At the r2SCAN meta-GGA level, β-Si3N4 (P63/m) (started as P63) shows a total-energy difference E − E_P63/m of 0.02 meV/atom.
At the DFT (PBE) level, AlIn2P2Sb (I-4m2, tetragonal) (+0.75% (001) biaxial strain) shows an E_strain of 0.728 meV/atom and a mean in-plane normal stress in the tension-positive convention of 0.590 GPa.
According to DFT (PBE), ordered Hf0.2Zr0.4Ti0.4N (I4/mmm, tetragonal) (under biaxial strain of +2.4% in the (110) plane, other dimensions fixed) has a mean nearest-neighbour (NN) spacing of 2.233 Å, a shortest Ti–neighbor distance in the first coordination shell of 2.234 Å and a longest Ti bond length in the first coordination shell of 2.289 Å.
At the DFT (PBEsol) level, ordered Ga0.5Al0.5As (P3m1, trigonal) shows a theoretical VBM–CBM gap of 0.71 eV.
According to SevenNet-l3i5 (machine-learned potential), monoclinic HfO2 (P21/c, monoclinic) has a V/N of 11.7 A^3/atom. When it is measured, the volume is 11.53 Å³/atom (diffraction).
According to GW (G₀W₀@PBE), Cd2MgSeTe2 (P3m1, trigonal) has a theoretical direct gap Eg,dir of 1.629 eV.
According to HSE06@PBE, GaLiO2 (P4/mmm, tetragonal) (uniaxial strain ε = +1.6% along [001]) has a theoretical VBM–CBM gap of 2.93 eV. When unstrained GaLiO2 (Pna21) is measured, the band gap is 5.2 eV.
At the PBE+D3(BJ) level, ordered MoS1.5Se0.5 (P3m1, trigonal) (+1.5% (0001) biaxial strain) shows a directionally averaged hole effective mass (harmonic mean) of 0.691 m0, an E_strain of 6.060 meV/atom and a mean in-plane normal stress in the tension-positive convention of 3.760 GPa.
At the DFT (PBEsol) level, Co5RuZrGe6 (Cmm2, orthorhombic) (under biaxial strain of +3% in the (010) plane, other dimensions fixed) shows a D(E) averaged from about 0.4 eV below to about 0.4 eV above EF of 0.860 states/eV per atom, an E_strain of 32.93 meV/atom and a mean in-plane normal stress in the tension-positive convention of 12.31 GPa.
According to MACE-MPA-0 (machine-learned potential), skutterudite Os4YP12 has a Hill shear modulus of 105.7 GPa, a Hill-averaged Young's modulus of 268.8 GPa, a second-order elastic constant C11 of 371.6 GPa, a second-order elastic constant C12 of 109.0 GPa, a second-order elastic constant C44 of 91.34 GPa and a Poisson's ratio (Hill) of 0.272.
At the WC level, ZnMg5S6 (C2/m, monoclinic) (uniaxial strain ε = -1% along [100]) (remark: doubtful) shows a directionally averaged hole effective mass (harmonic mean) of 0.532 m0.
At the PET-MAD-S 1.6 (machine-learned potential) level, ordered Sn1.5Ge1.5N4 (R3, rhombohedral) shows a second-order elastic constant C44 of 60.51 GPa, a Poisson's ratio (Hill) of 0.305, an empirically predicted hardness HV of 10.09 GPa, an aggregate compressional wave velocity VP of 6.212 km s⁻¹, a transverse sound velocity vt of the polycrystalline aggregate of 3.290 km s⁻¹ and a Debye temperature ΘD from the average sound velocity of 463.5 K.
At the MACE-MPA-0 (machine-learned potential) level, ordered KCl0.5Br0.5 (R-3m, rhombohedral) (-0.5% (0001) biaxial strain) shows an E_strain of 0.143 meV/atom and a mean in-plane normal stress in the tension-positive convention of -0.132 GPa.
According to r2SCAN meta-GGA, ordered AlP0.5Sb0.5 (R-3m, rhombohedral) has a DOS(EF) of 0.331 states/eV per atom.
At the vdW-DF-C09 level, Fe (I4/mmm) (+1% biaxial strain in the (001) plane) shows a D(E) averaged from about 0.4 eV below to about 0.4 eV above EF of 1.361 states/eV per atom and a maximum local spin moment of 1.438 μB. When unstrained Fe (fcc, Fm-3m) is measured, the ordered moment is 0.7 μB (for Fe, metastable fcc phase).
According to DFT (PBEsol), NiPtPd (P3m1, trigonal) (in the unit cell of CoPtNi) has a D(E) averaged from about 0.2 eV below to about 0.2 eV above EF of 1.518 states/eV per atom, a Fermi velocity averaged over the Fermi surface of 3.223 10⁵ m/s, a spin polarization P close to the Fermi level of -44.06 %, a maximum local spin moment of 0.746 μB, a directionally averaged bare plasma frequency of 7.420 eV and an intraband plasma frequency ωp (E ∥ ab) of 7.632 eV.